* NaBaZrF7 (Pnma), at 300 K: r2SCAN lattice thermal conductivity κL 1.3 W m⁻¹ K⁻¹, isotopically pure lattice thermal conductivity 1.3 W m⁻¹ K⁻¹, lattice thermal conductivity of a polycrystal with 100 nm grains 1.2 W m⁻¹ K⁻¹, thermal diffusivity due to phonons 0.50 mm²/s, isochoric heat capacity per unit volume 2.57 MJ/(m³ K), heat-capacity-weighted phonon–phonon linewidth in per cent of frequency 5.9
* CrRh3 (Pm-3m, No. 221), at 600 K: r2SCAN (remark: metallic, and in good metals electrons carry most of the heat; the lattice part leaves out scattering by electrons, so may be too high) lattice thermal conductivity κL 7.7 W m⁻¹ K⁻¹, isotopically pure lattice thermal conductivity 7.7 W m⁻¹ K⁻¹, lattice thermal conductivity of a polycrystal with 100 nm grains 6.5 W m⁻¹ K⁻¹, thermal diffusivity due to phonons 2.6 mm²/s, isochoric heat capacity per unit volume 3.01 MJ/(m³ K), heat-capacity-weighted phonon–phonon linewidth in per cent of frequency 1.1
* In2S3 (P6_1, No. 169), at 600 K: r2SCAN+rVV10 κL,a 1.0 W m⁻¹ K⁻¹, b-axis lattice thermal conductivity 1.0 W m⁻¹ K⁻¹, phonon thermal conductivity parallel to c 1.3 W m⁻¹ K⁻¹
* Hf2TiO6 (P42/mnm), at 600 K: r2SCAN κL,a 3.4 W m⁻¹ K⁻¹, b-axis lattice thermal conductivity 3.4 W m⁻¹ K⁻¹, phonon thermal conductivity parallel to c 3.9 W m⁻¹ K⁻¹
* GaNiO4Zn (C2/c, No. 15), at 300 K: r2SCAN+U lattice thermal conductivity κL 24 W m⁻¹ K⁻¹, isotopically pure lattice thermal conductivity 24 W m⁻¹ K⁻¹, lattice thermal conductivity of a polycrystal with 100 nm grains 9.9 W m⁻¹ K⁻¹, thermal diffusivity due to phonons 7.7 mm²/s, isochoric heat capacity per unit volume 3.08 MJ/(m³ K), heat-capacity-weighted phonon–phonon linewidth in per cent of frequency 1.2
* NiScF6 (R-3), at 300 K: r2SCAN+U lattice thermal conductivity κL 5.7 W m⁻¹ K⁻¹, isotopically pure lattice thermal conductivity 5.7 W m⁻¹ K⁻¹, lattice thermal conductivity of a polycrystal with 100 nm grains 4.8 W m⁻¹ K⁻¹, thermal diffusivity due to phonons 2.1 mm²/s, isochoric heat capacity per unit volume 2.66 MJ/(m³ K), heat-capacity-weighted phonon–phonon linewidth in per cent of frequency 2.9
* O8Pd4Sr (R-3m, No. 166), at 600 K: r2SCAN lattice thermal conductivity κL 4.3 W m⁻¹ K⁻¹, isotopically pure lattice thermal conductivity 4.3 W m⁻¹ K⁻¹, lattice thermal conductivity of a polycrystal with 100 nm grains 3.7 W m⁻¹ K⁻¹, thermal diffusivity due to phonons 1.7 mm²/s, isochoric heat capacity per unit volume 2.53 MJ/(m³ K), heat-capacity-weighted phonon–phonon linewidth in per cent of frequency 2.9
* F6NiPd (R-3, No. 148), at 600 K: r2SCAN+U κL,a 5.2 W m⁻¹ K⁻¹, b-axis lattice thermal conductivity 5.2 W m⁻¹ K⁻¹, phonon thermal conductivity parallel to c 7.3 W m⁻¹ K⁻¹
* MnN3Sr3 (Cmcm, No. 63), at 300 K: r2SCAN lattice thermal conductivity κL 4.2 W m⁻¹ K⁻¹, isotopically pure lattice thermal conductivity 4.2 W m⁻¹ K⁻¹, lattice thermal conductivity of a polycrystal with 100 nm grains 2.7 W m⁻¹ K⁻¹, thermal diffusivity due to phonons 2.2 mm²/s, isochoric heat capacity per unit volume 1.95 MJ/(m³ K), heat-capacity-weighted phonon–phonon linewidth in per cent of frequency 2.3
* O6SbTiY (P-31c, No. 163), at 600 K: r2SCAN κL,a 4.3 W m⁻¹ K⁻¹, b-axis lattice thermal conductivity 4.3 W m⁻¹ K⁻¹, phonon thermal conductivity parallel to c 3.5 W m⁻¹ K⁻¹
* Sc2Te3 (P-31c, No. 163), at 300 K: r2SCAN+rVV10 κL,a 3.6 W m⁻¹ K⁻¹, b-axis lattice thermal conductivity 3.6 W m⁻¹ K⁻¹, phonon thermal conductivity parallel to c 2.9 W m⁻¹ K⁻¹
* AlCdF6Na (Pnma, No. 62), at 300 K: r2SCAN κL,a 1.4 W m⁻¹ K⁻¹, b-axis lattice thermal conductivity 3.3 W m⁻¹ K⁻¹, phonon thermal conductivity parallel to c 1.5 W m⁻¹ K⁻¹
* Na4Al3Ge3O12Cl (P-43n), at 300 K: r2SCAN lattice thermal conductivity κL 5.3 W m⁻¹ K⁻¹, isotopically pure lattice thermal conductivity 5.3 W m⁻¹ K⁻¹, lattice thermal conductivity of a polycrystal with 100 nm grains 2.8 W m⁻¹ K⁻¹, thermal diffusivity due to phonons 2.8 mm²/s, isochoric heat capacity per unit volume 1.89 MJ/(m³ K), heat-capacity-weighted phonon–phonon linewidth in per cent of frequency 2.2
* AlO4Ta (C2/m, No. 12), at 600 K: r2SCAN lattice thermal conductivity κL 8.0 W m⁻¹ K⁻¹, isotopically pure lattice thermal conductivity 8.0 W m⁻¹ K⁻¹, lattice thermal conductivity of a polycrystal with 100 nm grains 5.0 W m⁻¹ K⁻¹, thermal diffusivity due to phonons 2.5 mm²/s, isochoric heat capacity per unit volume 3.17 MJ/(m³ K), heat-capacity-weighted phonon–phonon linewidth in per cent of frequency 3.2
* PtSbSi (Pbca, No. 61), at 600 K: r2SCAN lattice thermal conductivity κL 7.3 W m⁻¹ K⁻¹, isotopically pure lattice thermal conductivity 7.4 W m⁻¹ K⁻¹, lattice thermal conductivity of a polycrystal with 100 nm grains 4.5 W m⁻¹ K⁻¹, thermal diffusivity due to phonons 3.5 mm²/s, isochoric heat capacity per unit volume 2.07 MJ/(m³ K), heat-capacity-weighted phonon–phonon linewidth in per cent of frequency 1.2
* IrMg2O8Rh (Cmmm, No. 65), at 600 K: r2SCAN κL,a 7.4 W m⁻¹ K⁻¹, b-axis lattice thermal conductivity 5.4 W m⁻¹ K⁻¹, phonon thermal conductivity parallel to c 19 W m⁻¹ K⁻¹
* alpha-GaHO2, at 300 K: r2SCAN lattice thermal conductivity κL 12 W m⁻¹ K⁻¹, isotopically pure lattice thermal conductivity 12 W m⁻¹ K⁻¹, lattice thermal conductivity of a polycrystal with 100 nm grains 7.8 W m⁻¹ K⁻¹, thermal diffusivity due to phonons 4.0 mm²/s, isochoric heat capacity per unit volume 2.99 MJ/(m³ K), heat-capacity-weighted phonon–phonon linewidth in per cent of frequency 1.8
* MgO2Zn (R-3m, No. 166), at 600 K: r2SCAN κL,a 5.9 W m⁻¹ K⁻¹, b-axis lattice thermal conductivity 5.9 W m⁻¹ K⁻¹, phonon thermal conductivity parallel to c 4.5 W m⁻¹ K⁻¹
* Cl2Cr (Pnnm, No. 58), at 300 K: r2SCAN+U κL,a 0.71 W m⁻¹ K⁻¹, b-axis lattice thermal conductivity 0.75 W m⁻¹ K⁻¹, phonon thermal conductivity parallel to c 5.3 W m⁻¹ K⁻¹
* LaScS3 (Pnma), at 600 K: r2SCAN κL,a 0.90 W m⁻¹ K⁻¹, b-axis lattice thermal conductivity 1.6 W m⁻¹ K⁻¹, phonon thermal conductivity parallel to c 1.1 W m⁻¹ K⁻¹
* La3ZnAlS7 (P63), at 300 K: r2SCAN κL,a 1.6 W m⁻¹ K⁻¹, b-axis lattice thermal conductivity 1.6 W m⁻¹ K⁻¹, phonon thermal conductivity parallel to c 2.3 W m⁻¹ K⁻¹
* La4O7S3Si2 (I4_1/amd, No. 141), at 300 K: r2SCAN lattice thermal conductivity κL 1.8 W m⁻¹ K⁻¹, isotopically pure lattice thermal conductivity 1.8 W m⁻¹ K⁻¹, lattice thermal conductivity of a polycrystal with 100 nm grains 1.4 W m⁻¹ K⁻¹, thermal diffusivity due to phonons 0.91 mm²/s, isochoric heat capacity per unit volume 1.93 MJ/(m³ K), heat-capacity-weighted phonon–phonon linewidth in per cent of frequency 2.3
* Fe4Si3Ti (P4/mmm, No. 123), at 600 K: r2SCAN lattice thermal conductivity κL 20 W m⁻¹ K⁻¹, isotopically pure lattice thermal conductivity 21 W m⁻¹ K⁻¹, lattice thermal conductivity of a polycrystal with 100 nm grains 17 W m⁻¹ K⁻¹, thermal diffusivity due to phonons 5.5 mm²/s, isochoric heat capacity per unit volume 3.69 MJ/(m³ K), heat-capacity-weighted phonon–phonon linewidth in per cent of frequency 0.64
* CrBr3 (R-3), at 300 K: r2SCAN+U+rVV10 κL,a 5.7 W m⁻¹ K⁻¹, b-axis lattice thermal conductivity 5.7 W m⁻¹ K⁻¹, phonon thermal conductivity parallel to c 0.82 W m⁻¹ K⁻¹
* B3O9RbSr4 (Ama2, No. 40), at 600 K: r2SCAN κL,a 0.87 W m⁻¹ K⁻¹, b-axis lattice thermal conductivity 0.84 W m⁻¹ K⁻¹, phonon thermal conductivity parallel to c 1.1 W m⁻¹ K⁻¹
* delafossite CoO2Pt, at 600 K: r2SCAN+U (remark: metallic, and in good metals electrons carry most of the heat; by r2SCAN, their part is 190 W/(m K) at 300 K; the lattice part leaves out scattering by electrons, so may be too high) lattice thermal conductivity κL 53 W m⁻¹ K⁻¹, isotopically pure lattice thermal conductivity 53 W m⁻¹ K⁻¹, lattice thermal conductivity of a polycrystal with 100 nm grains 28 W m⁻¹ K⁻¹, thermal diffusivity due to phonons 14 mm²/s, isochoric heat capacity per unit volume 3.63 MJ/(m³ K), heat-capacity-weighted phonon–phonon linewidth in per cent of frequency 0.58
* scheelite-type AsLaO4, at 600 K: r2SCAN lattice thermal conductivity κL 3.3 W m⁻¹ K⁻¹, isotopically pure lattice thermal conductivity 3.3 W m⁻¹ K⁻¹, lattice thermal conductivity of a polycrystal with 100 nm grains 2.7 W m⁻¹ K⁻¹, thermal diffusivity due to phonons 1.2 mm²/s, isochoric heat capacity per unit volume 2.84 MJ/(m³ K), heat-capacity-weighted phonon–phonon linewidth in per cent of frequency 2.8
* O3Pd2Rb (R-3m, No. 166), at 600 K: r2SCAN κL,a 4.3 W m⁻¹ K⁻¹, b-axis lattice thermal conductivity 4.3 W m⁻¹ K⁻¹, phonon thermal conductivity parallel to c 1.1 W m⁻¹ K⁻¹
* Ag2SnTe3 (Cmc2_1, No. 36), at 300 K: r2SCAN+rVV10 κL,a 0.64 W m⁻¹ K⁻¹, b-axis lattice thermal conductivity 0.55 W m⁻¹ K⁻¹, phonon thermal conductivity parallel to c 0.67 W m⁻¹ K⁻¹
* ZrTi2O6 (Cm), at 300 K: r2SCAN κL,a 2.5 W m⁻¹ K⁻¹, b-axis lattice thermal conductivity 2.9 W m⁻¹ K⁻¹, phonon thermal conductivity parallel to c 2.0 W m⁻¹ K⁻¹
* PdS3Si (C2/m, No. 12), at 300 K: r2SCAN+rVV10 lattice thermal conductivity κL 19 W m⁻¹ K⁻¹, isotopically pure lattice thermal conductivity 20 W m⁻¹ K⁻¹, lattice thermal conductivity of a polycrystal with 100 nm grains 11 W m⁻¹ K⁻¹, thermal diffusivity due to phonons 11 mm²/s, isochoric heat capacity per unit volume 1.69 MJ/(m³ K), heat-capacity-weighted phonon–phonon linewidth in per cent of frequency 0.60
* Cu2ZnGeTe4 (I-42m), at 300 K: r2SCAN+rVV10 κL,a 11 W m⁻¹ K⁻¹, b-axis lattice thermal conductivity 11 W m⁻¹ K⁻¹, phonon thermal conductivity parallel to c 9.7 W m⁻¹ K⁻¹; vs experimental value: thermal conductivity 3.8 W/(m K) (295 K, less the electrons' part, room-temperature lattice conductivity)